| Compound | Symmetry | experimental value | Theory | Elastic shear modulus [GPa] | Modulus of elasticity [GPa] |
|---|---|---|---|---|---|
| Ca1 Cr2 O4 Sr1 | P4/mmm | - | r2SCAN+rVV10 | 90 | 219 |
| Gd1 Mn2 | Fd-3m | - | r2SCAN+rVV10 | 42 | 101 |
| Br7 Ga1 La6 | Fm-3m | - | r2SCAN+U | 15.5 | 40.2 |
| C1 Co1 Y1 | P42/mmc | - | r2SCAN meta-GGA | 62 | 161 |
| divanadium phosphide | Pnma | - | r2SCAN meta-GGA | 114 | 291 |
| Hf4 Os4 Re1 Sn1 | R-3m | - | r2SCAN meta-GGA | 113 | 291 |
| B8 N4 O7 Sr1 | P1 | - | r2SCAN meta-GGA | 44 | 110 |
| As4 Ca1 Fe4 K1 | P4/mmm | - | r2SCAN meta-GGA | 24 | 61 |
| jadeite (NaAlSi2O6) | C2/c | shear modulus = 84 GPa (clinopyroxene) | r2SCAN meta-GGA | 88 | 219 |
| B4 Eu1 Re4 | P42/n | - | DFT (PBE) | 116 | 301 |
| samarium vanadate | I41/amd | - | DFT (PBE) | 44 | 118 |
| Tl3BiTe3 | R3m | - | r2SCAN+rVV10 | 6 | 16 |
| TlTaO3 | P4mm | - | r2SCAN meta-GGA | 33 | 86 |
| Ti2TcGa | Fm-3m | - | r2SCAN meta-GGA | 65 | 172 |
| Gd2 Lu1 Pt2 | C2/m | - | r2SCAN meta-GGA | 29 | 77 |
| Ga6 La1 Pd1 | P4/mmm | - | r2SCAN meta-GGA | 30 | 80 |
| Au4 Ir1 Zn5 | Amm2 | - | r2SCAN meta-GGA | 24 | 68 |
| manganese difluoride | I4/m | MnF2 (P42/mnm): shear modulus = 30 GPa (single crystal, Voigt-Reuss-Hill average of measured single-crystal constants) | r2SCAN+U | 10 | 27 |
| lithium gallium oxide | P4/mmm | - | DFT (PBE) | 112 | 272 |
| Be1 N1 Na1 | Cmce | - | r2SCAN+rVV10 | 41 | 105 |
| O1 Sb2 Sc4 | I4/mmm | - | r2SCAN meta-GGA | 43 | 112 |
| Be1 Li4 N2 | Immm | - | r2SCAN meta-GGA | 26 | 66 |
| Pd2 Si1 Y1 | Pnma | - | r2SCAN meta-GGA | 52 | 139 |
| Li2 Na1 Pt2 Zn3 | R3m | - | r2SCAN meta-GGA | 24 | 65 |